{"compound": "BaGa2SnTe6", "space_group": "P1", "method": "r2SCAN+rVV10", "calculated band gap [eV]": 1.07}
{"compound": "Ba11Ta4V4O31", "space_group": "R-3m", "method": "HSE06 hybrid DFT", "calculated band gap [eV]": 4.62}
{"compound": "Hg2FeWO6", "space_group": "P-1", "method": "r2SCAN+U", "maximum local moment m_max [μB]": 3.98, "saturation magnetic polarisation J_s [T]": 0.00, "lowest energy among non-FM spin configurations, referenced to FM [meV per magnetic atom]": -24}
{"compound": "Ca5Ti3F16", "space_group": "F222", "method": "r2SCAN meta-GGA", "remark": "the magnetic order is undecided", "magnetization M [μ_B/atom]": 0.25}
{"compound": "Cs2NaIrF6", "space_group": "R-3m", "method": "r2SCAN+rVV10", "magnetization M [μ_B/atom]": 0.00}
{"compound": "double perovskite Ba2MnMoO6", "method": "HSE06 hybrid DFT", "calculated minimum vertical gap between the valence and conduction bands [eV]": 2.47, "D_calc [g/cm^3]": 6.34, "energy relative to the most stable decomposition products [meV per atom]": -27}
{"compound": "Cs2NaInH6", "space_group": "Fm-3m", "method": "HSE06 hybrid DFT", "calculated minimum vertical gap between the valence and conduction bands [eV]": 2.63}
{"compound": "WSi2N4", "space_group": "P63/mmc", "method": "r2SCAN+rVV10", "incompressibility [GPa]": 142}
{"compound": "ThO2", "space_group": "Fm-3m", "system": "element: Th", "method": "PBEsol, harmonic", "minimum PBEsol ω_opt at Γ (< 0 if imaginary) [cm^-1]": 280, "highest zone-centre vibrational frequency in PBEsol neglecting LO–TO splitting [cm^-1]": 450, "lowest phonon frequency at cell-doubling q-points (PBEsol, negative if imaginary) [cm^-1]": 96, "PBEsol minimum phonon frequency ω_min (negative if imaginary, otherwise set to 0) [cm^-1]": 0, "maximum phonon frequency (PBEsol) [cm^-1]": 586, "centroid of the PBEsol phonon density of states [cm^-1]": 303, "lab value": "highest zone-centre phonon = 465.7 cm⁻¹ (Raman)"}
{"compound": "Y3Bi5Se12", "space_group": "Pm", "method": "HSE06 hybrid DFT", "calculated minimum vertical gap between the valence and conduction bands [eV]": 1.71}
{"compound": "LiCrO2", "space_group": "Pmmn", "method": "r2SCAN+U", "magnetization M [μ_B/atom]": 0.00}
{"compound": "CaThF6", "space_group": "P-6", "method": "PBE0", "ΔE_f [eV per atom]": -4.25}